lanthanum vanadate [P2$_1$/c, No. 14]
functional: HSEsol
volume per atom: 13.5 Å³/atom
experiment: volume 13.90 Å³/atom (293 K, diffraction)

H-phase Ti$_2$CS
functional: HSE06
volume per atom: 12.2 Å³/atom
experiment: volume 12.49 Å³/atom (diffraction)

alpha-arsenic telluride [C2/m, No. 12]
functional: LAK
volume per atom: 33.8 Å³/atom
experiment: volume 28.25 Å³/atom (diffraction)

FeB-type titanium monoboride
functional: SCAN
volume per atom: 10.5 Å³/atom
experiment: volume 10.67 Å³/atom (diffraction)

barium zinc fluoride [Cmc2$_1$, No. 36]
functional: LDA
volume per atom: 13.9 Å³/atom
experiment: volume 14.79 Å³/atom (50 K, diffraction)

Co$_2$MnGe [Fm$\bar{3}$m, No. 225]
functional: BLYP
volume per atom: 12.3 Å³/atom

GdPdBi [F$\bar{4}$3m, No. 216]
functional: r²SCAN+rVV10
volume per atom: 25.0 Å³/atom

tetragonal diplatinum silicide
functional: LDA
volume per atom: 15.0 Å³/atom
experiment: volume 15.49 Å³/atom (diffraction)

L21 Ni$_2$TaAl
functional: r²SCAN+D3
volume per atom: 12.9 Å³/atom

Mn$_5$Si$_3$O$_{12}$ garnet
functional: HSE06
volume per atom: 10.3 Å³/atom
experiment: volume 10.40 Å³/atom (diffraction)

Ca$_5$(BO$_3$)$_3$F [Cm, No. 8]
functional: vdW-DF3-opt2
volume per atom: 12.5 Å³/atom
experiment: volume 12.59 Å³/atom (diffraction)

BeAl2O4 [Pnma]
functional: LAK
volume per atom: 8.2 Å³/atom
experiment: volume 8.14 Å³/atom (diffraction)

cotunnite-type barium hydride
functional: MACE-MPA-0 (a learned potential that was trained on PBE), at its own relaxed structure and not DFT's
volume per atom: 18.3 Å³/atom
experiment: volume 18.54 Å³/atom (diffraction)

tellurium tetrachloride [C2/c, No. 15]
functional: rVV10
volume per atom: 29.2 Å³/atom
experiment: volume 30.23 Å³/atom (diffraction)

alpha-sodium hexafluoroaluminate
functional: r2SCAN
volume per atom: 11.4 Å³/atom
experiment: volume 11.74 Å³/atom (diffraction)

GdIn3 [Pm-3m]
functional: rev-vdW-DF2
volume per atom: 24.9 Å³/atom

KTP-type thallium titanyl phosphate
functional: B3LYP
volume per atom: 14.3 Å³/atom
experiment: volume 13.72 Å³/atom (293 K, diffraction)

rutile SnO2 [P42/mnm]
functional: PBE+D3
volume per atom: 12.4 Å³/atom
experiment: volume 11.97 Å³/atom (diffraction)

CsBa$_2$SnS$_4$Cl [P2$_1$/c, No. 14]
functional: HSE06
volume per atom: 31.6 Å³/atom
experiment: volume 30.44 Å³/atom (153 K, diffraction)

Li$_2$In$_2$GeS$_6$ [Cc, No. 9]
functional: RPBE
volume per atom: 25.1 Å³/atom
experiment: volume 22.29 Å³/atom (296 K, diffraction)

EuGe2-type strontium digermanide
functional: r²SCAN+D3
volume per atom: 24.9 Å³/atom
experiment: volume 25.11 Å³/atom (diffraction)

β-MgMoO4 [C2/m]
functional: B3LYP
volume per atom: 13.7 Å³/atom
experiment: volume 13.23 Å³/atom (293 K, diffraction)

C15 ZrCo$_2$ [Fd$\bar{3}$m, No. 227]
functional: optB88-vdW
volume per atom: 13.6 Å³/atom
experiment: volume 13.89 Å³/atom (diffraction)

dicalcium cuprate [Immm, No. 71]
functional: optB88-vdW
volume per atom: 12.5 Å³/atom
experiment: volume 12.56 Å³/atom (diffraction)